DFT results

When MgH2 (P42/mnm) is measured, the formation enthalpy is -75.3 kJ/mol (298.15 K).
Task: estimate the PBEsol result for γ-MgH2 in Pbcn (started as Pca21).
Answer: E_f -0.2 eV/atom

Q: What does SevenNet-l3i5 (machine-learned potential) give for Ge2SnTiO6 in Amm2, no. 38?
A: The cell volume per atom is 14 Å³ per atom.

As measured, InPO4 (Cmcm) has a volume of 11.75 Å³/atom (diffraction).
Q: What does LDA give for InPO4 in Pnma?
A: The cell volume per atom is 12 Å³ per atom.

Q: What does PBE give for Ge2SSe3 in C2 (+0.8% uniaxial strain along [001])?
A: The largest Ge–ligand distance in the first coordination shell is 2.402 Å and the mean transverse strain ε_trans is -0.120 %.

Task: estimate the PBE+U result for CaGdPt2B2 in Pmc2_1, no. 26.
Answer: cell volume per atom 17 Å³ per atom

Q: What does PBE give for LuAl2BO6 in R32, no. 155 (remark: doubtful)?
A: The harmonic mean of the directional hole effective masses is 1.905 m_0.

Task: estimate the LDA result for SiGe in P-6m2 (-0.5% biaxial strain in the (10-10) plane).
Answer: strain-induced change in total energy 0.657 meV/atom and mean in-plane stress σ∥ (positive = tensile) -1.035 GPa

Q: What does PBE give for PdNiZn2 in Pmmm?
A: The lattice parameter along the a axis is 2.829 Å, the cell length b is 3.324 Å, the unit-cell edge length c is 5.650 Å, the mass density is 9.248 g cm⁻³, the nearest-neighbor distance averaged over all atoms is 2.576 Å and the minimum distance from Pd to its nearest neighbors is 2.650 Å.